Computed values

| compound | space group | system | functional | cell volume per atom [Å^3/atom] | experimental value |
|---|---|---|---|---|---|
| In3Al5Sb8 | Cm | +2% biaxial strain in the (010) plane | CHGNet 0.3.0 (machine-learned potential) | 33 | - |
| RuSi2 | Fm-3m | - | rSCAN | 15 | - |
| NaCuH2O2 | C2 | - | LDA | 8 | - |
| half-Heusler titanium nickel tin | - | +2.25% biaxial strain in the (001) plane | LDA | 17 | unstrained TiNiSn (F-43m): volume = 17.44 Å³/atom (diffraction) |
| Cu5NiSn2 | Amm2, #38 | at 10 GPa | PET-OMat-S (machine-learned potential) | 13 | - |
| TlInP2 | R3m | - | r²SCAN | 27 | - |
| rock salt scandium arsenide | Fm-3m, #225 | - | PBE | 21 | volume = 20.39 Å³/atom (diffraction) |
| delafossite CuRhO2 | R-3m | +1.6% uniaxial strain along [1-100] | r²SCAN | 12 | unstrained CuRhO2 (R-3m): volume = 11.71 Å³/atom (diffraction) |
| 21R-SiC | R3m | +0.75% uniaxial strain along [0001] | non-SCC DFTB (tight binding) | 11 | unstrained SiC (P3m1): volume = 10.35 Å³/atom (diffraction) |
| InCrBr3 | P2_1/c, #14 | - | LDA | 26 | - |
| MnVO3F2 | P21/m | - | PBE+U | 14 | - |
| SnGeO2 | P4/nmm, #129 | - | rev-vdW-DF2 | 16 | - |